Computed values

Within CHGNet 0.3.0 (machine-learned potential), PtHgIn in P3m1 (-3.6% biaxial strain in the (0001) plane, other dimensions held) is found to have an energy relative to the unstrained cell of 33.00 meV/atom and a mean in-plane stress, positive in tension of -7.040 GPa.
Cd4Ca4As3PCl4 in P-6m2 (+1% biaxial strain in the (0001) plane, other dimensions held) was studied in PBE, where its energy relative to the unstrained cell equals 1.550 meV/atom and its mean in-plane stress, positive in tension equals 1.012 GPa.
Within MACE-MPA-0 (machine-learned potential), CoFe5Te6 in P-3m1, trigonal is found to have a bulk modulus of 53 GPa.
Al2LuYO6 in I-42m, tetragonal was studied in r2SCAN, where its volume equals 10 Å³ per atom.
Nb3TaC4 in Pmmm, orthorhombic (uniaxial [001] strain of +1.5%) was studied in PBEsol, where its volume equals 11 Å³ per atom.
Within PBEsol, rock-salt ScN in Fm-3m is found to have a bulk modulus of 215 GPa. In the lab, ScN (Fm-3m) shows a bulk modulus of 221 GPa (powder, synchrotron XRD in a diamond anvil cell to 53.9 GPa).
ScCl3 in R-3 was studied in LDA, where its volume equals 23 Å³ per atom. Experimentally, it has a volume of 26.11 Å³/atom (293 K, diffraction).
Within PBEsol, Ni2GeSi in Pmc21 (+2.4% biaxial strain in the (001) plane, other dimensions held) is found to have a mean distance to the nearest neighbour of 2.315 Å, a shortest distance from Ge to its first shell of neighbours of 2.339 Å and a longest distance from Ge to its first shell of neighbours of 2.450 Å.